DFT results

1. monoclinic Ti3Ni3PtSb4 (space group Cm), lattice parameters set to Ti3Ni3PtBi4 values: r2SCAN mean nearest-neighbour distance 2.576 Å, average distance from the Sb site to its first coordination shell 2.822 Å
2. tetragonal Fe3Pd4Si (space group I4/mmm): OFR2 (remark: not the ground state) magnetic moment 0.00 μB/atom
3. monoclinic PNO2Br6 (space group C2/m): LDA mean atomic volume 22.5 Å3/atom
4. CsNaTlBi (space group R3m): optB86b-vdW directional harmonic mean hole mass ⟨1/m_h*⟩⁻¹ 0.449 mₑ
5. Cu2ZnSiTe3S (space group Pc), on the lattice of Cu2CdSiTe3S: HSE06 mean nearest-neighbour distance 2.413 Å, average distance from the Zn site to its 4 nearest neighbors 2.675 Å
6. orthorhombic TiIr2 (space group Pnma): PET-MAD-S 1.6 (machine-learned potential) arithmetic mean of the Voigt and Reuss shear moduli 130.0 GPa, Young's modulus (Voigt–Reuss–Hill average) 331.3 GPa, energy relative to the Cmmm phase 38.99 meV atom⁻¹, VRH Poisson's ratio 0.274, aggregate compressional wave velocity V_P 5.043 km s⁻¹, S-wave velocity of the polycrystalline material 2.813 km s⁻¹
7. monoclinic NbZr5N5 (space group C2/m): r2SCAN crystallographic density D_x 7.252 g/cm3, mean nearest-neighbour distance 2.235 Å, cell parameter a 10.17 Å, lattice parameter b 4.587 Å, c 6.424 Å, interaxial angle β in the conventional cell 108.9 deg
8. Sr2SnO4 (space group P21/c): r2SCAN cell parameter a 6.112 Å, lattice parameter b 7.483 Å, c 11.16 Å, crystallographic density D_x 5.138 g/cm3, mean nearest-neighbour distance 2.105 Å, interaxial angle β in the conventional cell 114.9 deg
9. monoclinic NbMoCu2Al4 (space group C2): r2SCAN mean atomic volume 14.6 Å3/atom
10. tetragonal Cu2GeAs2 (space group I-42d), lattice parameters set to Cu2GeP2 values: r2SCAN DOS near E_F (about ±0.2 eV) 0.039 states/eV per atom
11. monoclinic LiHf3O6 (space group Cm): MS-B86bl DOS near E_F (about ±0.2 eV) 0.302 states/eV per atom
12. CuCoP2O7 (space group C2), at 4 GPa: r2SCAN0 maximum local spin moment 2.773 μ_B
13. tetragonal Lu4ZrAg5 (space group P4/mmm): LDA DOS near E_F (about ±0.2 eV) 0.782 states/eV per atom
14. tetragonal Mg4CuGa (space group I422), under 6 GPa pressure: PBEsol computed energy gap 0.00 eV
15. hexagonal ZrNbGe2 (space group P-6m2), under 5 GPa pressure: r2SCAN DOS near E_F (about ±0.2 eV) 0.500 states/eV per atom, mean magnitude of the group velocity on the Fermi surface 5.374 10⁵ m/s
16. rhombohedral V6Ru7 (space group R-3m), [0001] axis strained uniaxially by +1.5%: LAK computed energy gap 0.00 eV
17. orthorhombic MoIn2SbO8 (space group Cmmm): PBEsol magnetic moment 0.08 μB/atom
18. tetragonal Ni2HgGa (space group P4_2/mmc), lattice parameters set to Ir2HgGa values: r2SCAN mean nearest-neighbour distance 2.618 Å, average distance from the Ni site to its 12 nearest neighbors 2.802 Å
19. Cu4HgSn (space group C2/m): BEEF-vdW DOS near E_F (about ±0.2 eV) 0.261 states/eV per atom
20. HfPd2In (space group P4/mmm): r2SCAN mean atomic volume 18.1 Å3/atom
21. monoclinic LiYBr4 (space group P2/m), [010] axis strained uniaxially by -1%: HSE06+D3 computed energy gap 4.27 eV
22. orthorhombic TiNiSi3 (space group Cmmm): PET-OMat-S (machine-learned potential) (remark: without LO-TO splitting) highest optical phonon frequency at Γ 532 cm^-1
23. orthorhombic TaRuCoPt (space group Pmmm): RPA@r2SCAN enthalpy of formation -0.44 eV per atom
24. orthorhombic SnSSe (space group Ima2): MGGAC (remark: doubtful) directional harmonic mean hole mass ⟨1/m_h*⟩⁻¹ 0.858 mₑ
25. tetragonal Ca2CrO4 (space group I4/mmm): PBEsol magnetic moment 0.26 μB/atom
26. rhombohedral In6GaP2Sb5 (space group R3m): r2SCAN enthalpy of formation -0.20 eV per atom
27. monoclinic FePtSe4 (space group P2_1/c), lattice parameters set to FeNiSe4 values: TASK DOS near E_F (about ±0.4 eV) 0.617 states/eV per atom
28. delta-UO3: PBEsol mean atomic volume 17.6 Å3/atom [observed: volume = 17.82 Å³/atom (diffraction)]
29. orthorhombic Cr2WCo5 (space group Cmmm): r2SCAN (remark: doubtful) enthalpy of formation 0.26 eV per atom
30. monoclinic Nb2CrMn3Ru6 (space group C2/m): PBEsol magnetic moment 1.05 μB/atom
31. monoclinic CuSeO3 (space group P2_1/m), lattice parameters set to AgSeO3 values: PBEsol+DMFT max. long-lived d moment (PM state) 0.953 μ_B, largest unscreened (instantaneous) d-shell local moment 0.989 μ_B
32. trigonal CaW2O6 (space group P-31m): PET-OMAD-S (machine-learned potential) mean atomic volume 12.9 Å3/atom